DFT results

Q: What does HSE06@PBE give for Rb2AgSb (Cmcm) (+0.8% biaxial strain in the (100) plane)?
A: The calculated lowest direct bandgap is 1.850 eV.

Task: estimate the GGA-PBEsol result for CaRh2O4 (Fd-3m, no. 227) (+4.5% uniaxial strain along [111], other dimensions held).
Answer: calculated lowest direct bandgap 1.112 eV

Q: What does GGA-PBEsol give for ordered Hf0.75Zr0.25S2 (P-4m2, no. 115) (at 12 GPa)?
A: The calculated lowest direct bandgap is 0.480 eV.

Q: What does HSEsol give for ordered MgS0.5Te0.5 (P3m1, no. 156) (-2% biaxial strain in the (0001) plane)?
A: The calculated lowest direct bandgap is 2.180 eV.

Task: estimate the GGA-PBE result for ordered W0.5Mo0.5O3 (Cmm2, no. 35).
Answer: calculated lowest direct bandgap 1.161 eV

Q: What does GGA-PBEsol give for CsKGe2Br6 (Pm, no. 6)?
A: The calculated lowest direct bandgap is 2.952 eV.

Q: What does HSEsol give for Y2GeSiO7 (Cm, no. 8)?
A: The calculated lowest direct bandgap is 6.196 eV.

Q: What does HSE06@PBE give for GaAlAsSb (R3m) (+3% shear strain between [1-100] and [11-20])?
A: The calculated lowest direct bandgap is 0.910 eV.

Q: What does HSE03 give for lisitsynite (KBSi2O6)?
A: The calculated lowest direct bandgap is 7.119 eV.

Q: What does GW (G0W0@PBEsol) give for Ca2Pb (Fm-3m, no. 225)?
A: The calculated lowest direct bandgap is 1.255 eV.
As measured, Ca2Pb (Pnma) has a band gap of 0.46 eV (temperature dependence of resistivity).

Task: estimate the HSEsol result for an ultrathin sheet of HfSnS2Se2 (+0.5% uniaxial strain along a shortest lattice vector).
Answer: calculated lowest direct bandgap 1.020 eV

Q: What does GGA-PBE give for Sr2HfPbO6 (Amm2, no. 38)?
A: The calculated lowest direct bandgap is 1.456 eV.

Q: What does B3LYP give for ScInGaN3 (Imm2, no. 44) (+2.4% biaxial strain in the (001) plane, other dimensions held)?
A: The calculated lowest direct bandgap is 2.762 eV.

Task: estimate the PW91 result for a sheet of GeTe.
Answer: calculated lowest direct bandgap 1.011 eV

Q: What does GGA-PBEsol give for ordered Mg0.5Zn0.5O (P3m1, no. 156)?
A: The calculated lowest direct bandgap is 1.245 eV.
When Mg0.5Zn0.5O (alloy, P63mc) is measured, the band gap is 4.5 eV (film).

Task: estimate the LDA result for ZnGeO2 (Cmc21, no. 36) (at 1.5 GPa).
Answer: calculated lowest direct bandgap 2.252 eV